DFT results

optB88-vdW gives GeSe2 (P-3m1) a volume of 24.2 Å³/atom. GGA-PBE predicts that TaNb2B2 (P4/mbm) (+4.5% biaxial strain in the (001) plane) has a volume of 13.5 Å³/atom. EAM (force field) gives orthorhombic FeCoPdNi (Pmmm, no. 47) (uniaxially strained by +1.5% along [010]) a volume of 12.3 Å³/atom. LDA predicts that wurtzite AlP (P63mc, no. 186) (8 GPa) has a volume of 18.5 Å³/atom. GGA-PBEsol gives tetragonal LiCuBr2 (P4/mmm, no. 123) a volume of 18.8 Å³/atom. WC predicts that hexagonal ordered Hg0.5Zn0.5S (P63mc, no. 186) has a volume of 22.3 Å³/atom. PET-OMAD-S (machine-learned potential) gives monoclinic Na6Sn2S7 (C2/c, no. 15) a volume of 24.4 Å³/atom. In experiments on it, the volume is 24.72 Å³/atom (diffraction). GGA-PBEsol predicts that monoclinic PbSO3 (P21/m, no. 11) has a volume of 14.5 Å³/atom. As measured, it has a volume of 14.77 Å³/atom (diffraction).